In2AlSb3 (I-4m2); r2SCAN+rVV10; V/N: 33 Å^3/atom
tetragonal silver indium selenide; r2SCAN+rVV10; V/N: 28 Å^3/atom [experimental value: volume = 27.00 Å³/atom (diffraction)]
Ba4Mg (I4/mmm); r²SCAN; V/N: 58 Å^3/atom
Sr2MgPt7P3 (#119); r²SCAN; V/N: 17 Å^3/atom